DFT results

- SnSe2, nanosheet, strained +3% along both in-plane axes: MACE-MPA-0 (machine-learned potential) min. optical phonon freq. at Γ (imag. as negative) 110.5 cm^-1
- Ti9Nb (space group P-6m2, no. 187): PET-MAD-S 1.6 (machine-learned potential) min. optical phonon freq. at Γ (imag. as negative) -49.13 cm^-1
- Ba2BiTaO6 (space group Pmm2), +3% biaxial strain in the (100) plane: DFT-PBE min. optical phonon freq. at Γ (imag. as negative) -71.53 cm^-1, mean electronic dielectric constant ε∞ 4.462, long-wavelength index of refraction (isotropic average) 2.112
- WC-type NbN (space group P-6m2), +0.75% biaxial strain in the (11-20) plane: SevenNet-l3i5 (machine-learned potential) min. optical phonon freq. at Γ (imag. as negative) 427.2 cm^-1
- Sr2TiPbO6 (space group I4/m, no. 87): DFT-PBE min. optical phonon freq. at Γ (imag. as negative) -81.56 cm^-1
- β-SnS (space group Cmcm, no. 63), uniaxial strain ∥ [001]: -0.8%: rev-vdW-DF2 min. optical phonon freq. at Γ (imag. as negative) -64.43 cm^-1
- ordered AlSb0.5As0.5 (space group R3m, no. 160), biaxially strained by -2.4% in the (0001) plane: PET-OMat-S (machine-learned potential) min. optical phonon freq. at Γ (imag. as negative) 57.10 cm^-1
- YVO4 (space group I41/amd, no. 141): PET-OMAD-S (machine-learned potential) min. optical phonon freq. at Γ (imag. as negative) 106.6 cm^-1
- ordered Si0.5Ge0.5 (space group Cm, no. 8), pressurized to 1.5 GPa: GFN1-xTB (tight binding) min. optical phonon freq. at Γ (imag. as negative) 73.99 cm^-1
- CuAu-ordered GaAlN2 (space group P-4m2), +3% biaxial strain in the (110) plane, other dimensions held: DFT-PBEsol min. optical phonon freq. at Γ (imag. as negative) 245.0 cm^-1, mean electronic dielectric constant ε∞ 5.419, long-wavelength index of refraction (isotropic average) 2.328 [experiment: Al0.5Ga0.5N (alloy, P63mc): electronic permittivity = 4.4 (film, in the basal plane, infrared ellipsometry)]
- K3Cl2Br (space group P-3m1, no. 164): DFT-PBE min. optical phonon freq. at Γ (imag. as negative) 79.15 cm^-1
- TaS2, sheet, +1.5% biaxial strain in its plane: WC min. optical phonon freq. at Γ (imag. as negative) 216.7 cm^-1
- ZnSiN2 (space group R3m, no. 160): DFT (LDA) min. optical phonon freq. at Γ (imag. as negative) 167.9 cm^-1
- YSc4AlN6 (space group P4mm, no. 99): PET-OMat-S (machine-learned potential) min. optical phonon freq. at Γ (imag. as negative) -206.3 cm^-1
- Pb3In2O5F2 (space group I4/mmm, no. 139): DFT-PBE (remark: doubtful) min. optical phonon freq. at Γ (imag. as negative) -149.6 cm^-1
- CrMoN2 (space group P-3m1, no. 164): PET-OMat-S (machine-learned potential) min. optical phonon freq. at Γ (imag. as negative) -43.97 cm^-1
- SiGe2C (space group P-4m2, no. 115): PET-MAD-S 1.6 (machine-learned potential) min. optical phonon freq. at Γ (imag. as negative) 144.6 cm^-1
- Ti2N2O (space group Cmc21, no. 36): MACE-MPA-0 (machine-learned potential) min. optical phonon freq. at Γ (imag. as negative) 79.70 cm^-1
- ordered SnS0.5Se0.5 (space group R-3m, no. 166), keeping the Pb2SSe lattice: PET-OMat-S (machine-learned potential) min. optical phonon freq. at Γ (imag. as negative) -80.94 cm^-1
- ZrVN2 (space group Pmmn): PET-OMat-S (machine-learned potential) min. optical phonon freq. at Γ (imag. as negative) 176.9 cm^-1
- AgAlO2 (space group P3m1, no. 156), keeping the AgGaO2 lattice: DFT (LDA) min. optical phonon freq. at Γ (imag. as negative) 55.70 cm^-1
- hcp Au: PBE+D4 min. optical phonon freq. at Γ (imag. as negative) 44.19 cm^-1
- AgCu2Al (space group F-43m, no. 216): PET-MAD-S 1.6 (machine-learned potential) min. optical phonon freq. at Γ (imag. as negative) 134.6 cm^-1
- CuAlAsCl (space group R3m, no. 160): PET-OMat-S (machine-learned potential) min. optical phonon freq. at Γ (imag. as negative) -47.22 cm^-1
- InCu3O2 (space group R-3m, no. 166), pressurized to 2.5 GPa: DFT-PBEsol min. optical phonon freq. at Γ (imag. as negative) 71.95 cm^-1
- CuAl (space group P4/mmm, no. 123), keeping the TiAl lattice: EAM (force field) min. optical phonon freq. at Γ (imag. as negative) 81.44 cm^-1
- Hf2TiC3 (space group P-3m1, no. 164): SevenNet-l3i5 (machine-learned potential) min. optical phonon freq. at Γ (imag. as negative) 105.0 cm^-1
- Na6CTe (space group Pmmm, no. 47): WC min. optical phonon freq. at Γ (imag. as negative) -64.27 cm^-1
- TiO2 (space group P41212), at 4.5 GPa: DFT-PBE min. optical phonon freq. at Γ (imag. as negative) 48.70 cm^-1, mean electronic dielectric constant ε∞ 4.183, long-wavelength index of refraction (isotropic average) 2.045, refractive index difference ne − no -0.052 [experiment: TiO2 (phase not stated) at ambient pressure: refractive index = 2.71 (polymorph); TiO2 (rutile, P42/mnm) at ambient pressure: electronic permittivity = 7 (single crystal, direction not clearly stated), size of the birefringence = 0.2869 (at 589 nm, 298 K)]
- Ge3Si (space group P3m1), +0.75% biaxial strain in the (0001) plane: DFT-PBEsol min. optical phonon freq. at Γ (imag. as negative) 49.80 cm^-1
- MgSnO3 (space group Pm-3m): PET-OMat-S (machine-learned potential) min. optical phonon freq. at Γ (imag. as negative) -251.1 cm^-1
- hcp Sn, pressurized to 4.5 GPa: SevenNet-0 (machine-learned potential) min. optical phonon freq. at Γ (imag. as negative) 35.88 cm^-1